Calculated properties

| Formula | Space group | Case | Functional | Volume [Å³ per atom] | measured |
|---|---|---|---|---|---|
| orthorhombic AuBa2N | Cmcm, orthorhombic | -1% isotropic strain within the (001) plane | DFT-PBEsol | 25.8 | - |
| tetragonal Ag5Nb | P4/mmm, tetragonal | - | DFT (r2SCAN) | 17.3 | - |
| tetragonal VPbNO2 | P4/mmm, tetragonal | - | CHGNet 0.3.0 (machine-learned potential) | 12.0 | - |
| La4SnPbGe4 | P4/m | - | PET-OMat-S (machine-learned potential) | 27.1 | - |
| trigonal Zn2Mg4Se5Te | P3m1, trigonal | - | DFT-PBEsol | 25.9 | - |
| rhombohedral PdCoO3 | R3, rhombohedral | ordered, space group R3, 62% unlike pairs | DFT-PBEsol | 9.7 | - |
| tetragonal Ni4Pd4Si3Ge | I4mm, tetragonal | - | HISS | 12.5 | - |
| rhombohedral W5Ta2 | R-3m, rhombohedral | - | optB88-vdW | 16.6 | - |
| triclinic Sn2NbTa3O12 | P1, triclinic | - | DFT-PBEsol | 12.9 | - |
| cubic TlBa2SbO6 | Fm-3m, cubic | - | PET-MAD-S 1.6 (machine-learned potential) | 15.0 | - |
| orthorhombic AuI | Cmcm, orthorhombic | - | HSE06+D3 | 36.5 | AuI (P42/ncm): volume = 32.48 Å³/atom (diffraction) |
| rhombohedral Sb4S3 | R-3m, rhombohedral | -1% isotropic strain within the (0001) plane | BEEF-vdW | 28.4 | - |